Computed values

Q: What does PBEsol give for hexagonal niobium disilicide?
A: The volume is 14 A^3/atom.
As measured, it has a volume of 14.60 Å³/atom (diffraction).

Q: What does PET-MAD-S 1.6 (machine-learned potential) give for nickel silicide (Ni<sub>5</sub>Si) [No. 189]?
A: The volume is 10 A^3/atom.

Q: What does HSE06 give for chromium palladium phosphide (CrPdP) [No. 189] (spins up-up-down)?
A: The D(E) averaged from about 0.2 eV below to about 0.2 eV above E<sub>F</sub> is 0.313 states/eV per atom, the electron spin polarization in an energy window around E<sub>F</sub> is 11.09 % and the largest local magnetic moment (spin contribution) is 3.326 μ_B.

Q: What does PBEsol give for lithium orthovanadate [No. 13]?
A: The formation energy per atom is -2.4 eV/atom.

Q: What does vdW-DF-cx give for the Li-Ni-In compound Li<sub>2</sub>NiIn [No. 216] (on the lattice of Li2PtIn) (remark: doubtful: differences from other cells or methods may come from unequal k-meshes, smearings or other settings)?
A: The isotropic shear modulus μ (Hill approximation) is 24.34 GPa, the isotropic Young's modulus in the Voigt–Reuss–Hill (VRH) scheme is 61.51 GPa, the stiffness matrix element C11 is 57.85 GPa, the stiffness matrix element C12 is 36.04 GPa and the stiffness matrix element C44 is 41.33 GPa.

Q: What does CAM-B3LYP give for Pb2SeS [P4/mmm] (+1.5% shear strain between [001] and [110])?
A: The calculated E<sub>g</sub>^dir is 3.127 eV, the energy difference ΔE with respect to the unstrained lattice is 0.448 meV atom⁻¹ and the shear stress σ<sub>s</sub> is 0.334 GPa.
In experiments on unstrained PbS0.5Se0.5 (alloy, Fm-3m), the band gap is 0.33 eV (300 K).

Q: What does AM05 give for the Mn-Co-Pd-Ni compound MnCoPd<sub>2</sub>Ni<sub>2</sub> [No. 10]?
A: The D(E) averaged from about 0.2 eV below to about 0.2 eV above E<sub>F</sub> is 1.133 states/eV per atom, the electron spin polarization in an energy window around E<sub>F</sub> is -31.42 % and the largest local magnetic moment (spin contribution) is 3.224 μ_B.

Task: estimate the SevenNet-0 (machine-learned potential) result for Ce<sub>2</sub>S<sub>2</sub>Cl<sub>5</sub> [No. 65].
Answer: formation energy per atom -1.8 eV/atom

Task: estimate the rev-vdW-DF2 result for AlSCl [No. 160] (+0.8% uniaxial strain along [11-20]).
Answer: calculated energy gap 3.5 eV

Q: What does MS0 give for AgCNS [C2/c] (+6.75% shear strain between [100] and [010])?
A: The calculated energy gap is 2.6 eV.
Experimentally, AgCNS (C2/c) has a band gap of 3.4 eV (powder, nanostructure, diffuse reflectance).

Task: estimate the TASK result for CuGeF6 [P-31c].
Answer: net spin moment 0.1 μB per atom

Task: estimate the HSE06 result for potassium indium titanium chloride (KIn<sub>2</sub>TiCl<sub>6</sub>) [No. 146] (-3% uniaxial strain along [1-100]).
Answer: net spin moment 0.1 μB per atom